Computed values

Mg2LaPt2 (I4/mmm) by vdW-DF-cx => calculated band gap 0.00 eV
MgMo2Au3 (P4/mmm), lattice fixed to that of MgMo2Rh3 by GGA-PBEsol => calculated band gap 0.00 eV
HfTa4Mo (P-1) by r2SCAN meta-GGA => calculated band gap 0.00 eV
K3In2Cl5 (I4/mmm) by GGA-PBEsol => calculated band gap 1.75 eV
ZrPbO4 (I-4m2), lattice fixed to that of ZrSnO4 by GGA-PBEsol => calculated band gap 2.07 eV
CsSbN (C2/m) by r2SCAN meta-GGA => calculated band gap 0.00 eV
Ba2CuAg (R3m) by r2SCAN meta-GGA => calculated band gap 0.00 eV
TiNbWAl (P4mm) by DFT-LDA => calculated band gap 0.00 eV
K2Au2SeS (Pmc21) by GW (G₀W₀@HSE06) => calculated band gap 3.61 eV
Y3Ru2Pt (P4/mmm), on the lattice of Y3Ru2Ni by r2SCAN+rVV10 => calculated band gap 0.00 eV
ordered Cd0.25Zn0.75Te (P-43m) by mBEEF => calculated band gap 1.46 eV
cubic perovskite rubidium calcium tribromide by GW (G₀W₀@HSE06) => calculated band gap 6.87 eV
PdNiO2 (R-3m), -0.5% biaxial strain in the (0001) plane by HSE06 hybrid DFT => calculated band gap 0.00 eV
Rb2SICl3Br2 (Fmm2) by TASK => calculated band gap 1.89 eV
YWN3 (Pm), +2.4% biaxial strain in the (001) plane by GLLB-SC => calculated band gap 2.32 eV
ordered Ga0.5Al0.5N (R3m), (10-10)-plane biaxial strain: -1% by r2SCAN meta-GGA => calculated band gap 3.13 eV
ScSbSe3 (P21/m), [100] axis strained uniaxially by -2% by DD-RSH-CAM => calculated band gap 1.19 eV
VTiSiC3 (P3m1) by HISS => calculated band gap 0.00 eV
KLiMgTe2 (I-4m2) by GW (G₀W₀@HSE06) => calculated band gap 3.86 eV
Cu (Fm-3m), +2% uniaxial strain along [110] by HSE06 hybrid DFT => calculated band gap 0.00 eV; vs experiment: unstrained Cu (Fm-3m): band gap = 0 eV (a metal, no gap)
beta-mercury(II) sulfide, +1% [001] uniaxial strain, lateral dimensions fixed by HSEsol => calculated band gap 0.31 eV; vs experiment: HgS (F-43m): optical gap = 0.54 eV (film, absorption edge from transmission and reflection)
PbZn3SSe3 (Cm) by r2SCAN meta-GGA => calculated band gap 1.31 eV
ordered Cs0.5Rb0.5SbF4 (C2) by PBE0 => calculated band gap 6.38 eV
NiAg2In (I4/mmm) by HISS => calculated band gap 0.00 eV
MgHg4SeTe4 (Imm2), at 1 GPa by LC-ωPBE => calculated band gap 4.74 eV
stannite CZGeSe (I-42m), (001)-plane biaxial strain: -2% by TASK => calculated band gap 0.49 eV; vs experiment: unstrained Cu2ZnGeSe4 (I-4): band gap = 1.38 eV (powder, diffuse reflectance)
MgHg2S3 (Cmc21) by BLYP => calculated band gap 0.58 eV
LiSr2LaSe4 (P2/m) by r2SCAN+SOC => calculated band gap 1.78 eV
TiPt3 (I4/mmm) by DFT-LDA => calculated band gap 0.00 eV
strontium zincate (R-3m), P = 12 GPa by r2SCAN meta-GGA => calculated band gap 3.09 eV; vs experiment: SrZnO2 (Pnma): band gap = 3.95 eV (nanostructure, optical absorption edge)
CaLaNiCu (Amm2), -3% uniaxial strain along [001] by HSEsol => calculated band gap 0.00 eV
scheelite-type zirconium(IV) silicate by HSE06 hybrid DFT => calculated band gap 5.98 eV; vs experiment: ZrSiO4 (amorphous): band gap = 6.0 eV